copper(II) oxide (space group Fm-3m) / DFT (PBEsol) / Poisson's ratio (Hill average) 0.408 / longitudinal speed of sound in a polycrystal 5.993 km/s / transverse speed of sound in a polycrystal 2.359 km/s / elastic Debye temperature 381.0 K; vs measured: CuO (C2/c): Poisson's ratio = 0.31 (polycrystal, measured elastic data extrapolated to full density), Debye temperature = 390 K (calorimetric, low-temperature heat capacity)
Cd3MgSeTe3 (space group Pmm2), neutral vacant Cd site (VCd) (site 2 of 3), 32-site supercell, all Δμ = 0 relative to the elemental phases / MS1 (remark: doubtful: it includes the strain energy of another functional's geometry) / defect formation energy 3.04 eV
PdPtGe (space group P63mc), (10-10) surface, 7.1 Å film / hybrid DFT (HSE06) / work function 4.51 eV
stannite-type copper cobalt germanium sulfide, Ga at the Ge position (GaGe), substitution level 1/4 / hybrid DFT (HSE06) (remark: not the ground state; doubtful: it includes the strain energy of another functional's geometry) / substitution energy -0.24 eV